According to DFT (PBEsol), β′-MoO3 (No. 14) (-0.5% (001) biaxial strain) has a lattice parameter a of 7.219 Å, a unit cell dimension b of 7.612 Å, a unit-cell edge length c of 10.65 Å, a ρ_calc of 4.424 g cm⁻³, a mean distance to the closest neighbouring atom of 1.770 Å and a minimum first-shell distance around O of 1.729 Å. In experiments on MoO3 (P21/c), a = 7.425 Å (neutron powder diffraction, on the paper's own axes). In experiments on unstrained MoO3 (rhombic, Pnma), the density is 4.7 g/cm³.
At the DFT (PBEsol) level, SnNaN (No. 186) (ε_[0001] = -1%, uniaxial) (remark: without LO-TO splitting) shows a top zone-centre optical mode of 522 1/cm.
At the DFT-LDA level, TaAl (R-3m) shows a D(E) averaged from about 0.2 eV below to about 0.2 eV above EF of 0.653 states/eV per atom and an avg. Fermi velocity vF of 4.731 10⁵ m/s.
According to PET-OMat-S (machine-learned potential), ordered MnHg0.5Cd0.5 (No. 225) (ε_[111] = +1.2%, uniaxial) has a volume of 18.3 Å^3/atom.
According to revPBE, WZ InP (remark: doubtful: it includes the strain energy of another functional's geometry) has a ΔE relative to the ZB phase of 5.87 meV/atom.
According to DFT (PBEsol), RbN2 (I4/mmm) (-0.75% biaxial strain in the (100) plane) (remark: without LO-TO splitting) has a top zone-centre optical mode of 1970 1/cm.
At the SevenNet-0 (machine-learned potential) level, Ge6O (No. 163) shows a heat of formation of 0.08 eV/atom.
According to DFT (PBE), ordered Zr0.5Hf0.5O2 (No. 115) (in the ZrTiO4 lattice) has an electron effective mass m* of 0.94 m_e.
According to PET-OMat-S (machine-learned potential), VMoCo2Sb4 (No. 187) has a heat of formation of 0.03 eV/atom.
At the DFT (PBEsol) level, Ti2HfPb3O9 (No. 25) (remark: doubtful) shows an electron effective mass m* of 1.12 m_e.
According to PET-OMat-S (machine-learned potential), Y2Mg3Cd5 (Amm2) (remark: without LO-TO splitting) has a top zone-centre optical mode of 317 1/cm.
According to MACE-MPA-0 (machine-learned potential), ordered Sn0.625Ge0.375 (No. 8) (Cm atomic arrangement with 75% mixed pairs) has a heat of formation of 0.03 eV/atom.